Calculated properties

crystal  symmetry  case  theory  remark  result  measured
tetragonal ordered In0.5Ga0.5Te  P4/mmm, tetragonal  -  DFT (r2SCAN)  -  volume 27.9 Å³ per atom  -
orthorhombic Cu3ZnO4  Pmm2, orthorhombic  -  DFT-PBEsol  -  theoretical band gap 0.00 eV  -
TiW3CN3  P3m1  -  DFT (r2SCAN)  -  density of states within about 0.2 eV of the Fermi level 0.399 states/eV per atom  -
monoclinic ordered Lu2In2Al0.5Ga0.5N5  Pm, monoclinic  -  PET-MAD-S 1.6 (machine-learned potential)  without LO-TO splitting  highest zone-center phonon frequency 622 cm⁻¹  -
monoclinic ordered Cd0.5Mg0.5S0.2Se0.8  Cm, monoclinic  -  DFT-PBE  -  mean electron effective mass 0.14 electron masses  -
InGaSe2  R3m  -  PBE0@PBE  doubtful: the step to a band edge, which was taken from another method's bands, may not hold here  theoretical smallest direct gap 1.577 eV  -
Sr2HfRuO6  P4/mmm  -  DFT (r2SCAN)  -  density of states within about 0.2 eV of the Fermi level 0.454 states/eV per atom  -
cubic ScNi2  Fd-3m, cubic  -0.5% isotropic strain within the (001) plane  DFT-PBEsol  -  volume 13.1 Å³ per atom  unstrained ScNi2 (Fd-3m): volume = 13.72 Å³/atom (diffraction)
triclinic Ga2Ge4O11  P-1, triclinic  in the In2Ge4O11 lattice  r2SCAN+D3(BJ)  -  mean distance to the nearest neighbour 1.767 Å; mean distance from the Ga site to its 5 nearest neighbours 1.958 Å  -
Ga2AlAs3  P3m1  +1.2% biaxial strain in the (0001) plane  DFT-PBEsol  -  theoretical smallest direct gap 0.484 eV  -
NaBiS2  R-3m  -  DFT-PBEsol  -  formation energy -0.77 eV per atom  -
hexagonal Ru2B3  P6_3/mmc, hexagonal  -  PET-MAD-S 1.6 (machine-learned potential)  -  lowest optical phonon at the zone centre (negative if imaginary) 106.8 cm⁻¹  -
Sn3Ge7  Cm  -  rev-vdW-DF2  doubtful: it includes the strain energy of another functional's geometry  formation energy 0.05 eV per atom  -
cubic BiPb2TaO6  Fm-3m, cubic  -  DFT (r2SCAN)  -  theoretical band gap 0.98 eV  -
3C-SiC  F-43m, cubic  +2% [001] uniaxial strain  DFT-PBE  -  theoretical smallest direct gap 4.486 eV  unstrained SiC (3C, F-43m): smallest direct gap = 6.0 eV (298 K)
tetragonal FeGa3  P4_2/mnm, tetragonal  +2.4% (001) biaxial strain, out-of-plane dimension fixed  LAK  -  mean electron effective mass 1.19 electron masses  -
MnSi  P63/mmc  started as NiAs type  DFT (LDA)  doubtful: it includes the strain energy of another functional's geometry  energy relative to the P213 structure 131.5 meV/atom  -
Ba3TaTi2O9  P4/mmm  -  DFT-PBE  -  volume 13.4 Å³ per atom  -
tetragonal PbZrO3  P4mm, tetragonal  +1% isotropic strain within the (001) plane  rev-vdW-DF2  -  hole mass (harmonic mean over directions) 0.571 m_e  -
NaLi3H4  Pmmm  +0.75% biaxial strain in the (100) plane  DFT-PBE  without LO-TO splitting  highest zone-center phonon frequency 1104 cm⁻¹  -
hexagonal ZrZn3  P6_3/mmc, hexagonal  -  AM05  -  density of states within about 0.2 eV of the Fermi level 0.435 states/eV per atom  -
Mg2SnGeO6  R3  at 4 GPa  DFT-PBEsol  -  volume 10.3 Å³ per atom  -
rhombohedral ordered Mg0.5Cd0.5Sn0.5Ge0.5O3  R3, rhombohedral  -  SevenNet-0 (machine-learned potential)  -  formation energy -1.74 eV per atom  -
trigonal ZrSiC2  P3m1, trigonal  -  rev-vdW-DF2  -  formation energy -0.08 eV per atom  -
monoclinic Pt2PdNiSi4  Pm, monoclinic  -  DFT-PBEsol  -  volume 14.1 Å³ per atom  -
NiAs-type TiS  -  +2.25% isotropic strain within the (0001) plane  PET-OMAD-S (machine-learned potential)  -  lowest optical phonon at the zone centre (negative if imaginary) 232.0 cm⁻¹  -
bixbyite In2O3  Ia-3  -3% biaxial strain in the (001) plane  HSE06@PBE  -  theoretical smallest direct gap 2.608 eV  In2O3 (Ia-3): optical gap = 3.75 eV (undoped)
beta-W  -  -  DFT-PBEsol  -  density of states within about 0.2 eV of the Fermi level 0.299 states/eV per atom; energy relative to the fcc structure -401.5 meV/atom  -
tetragonal CoNi2GeAl2  P4mm, tetragonal  -  DFT-PBE  -  net magnetic moment 0.10 μB per atom  -
Ge6SSe2Te3  C2  +1% biaxial strain in the (001) plane  HSE06@PBE  doubtful: the step to a band edge, which was taken from another method's bands, may not hold here  theoretical smallest direct gap 0.597 eV  -
cubic Cu3Bi  Fm-3m, cubic  -  DFT-PBEsol  -  volume 15.6 Å³ per atom  -
orthorhombic LiNb2O5  Cmcm, orthorhombic  in the LiV2O5 lattice  DFT (r2SCAN)  -  density of states within about 0.4 eV of the Fermi level 0.211 states/eV per atom  -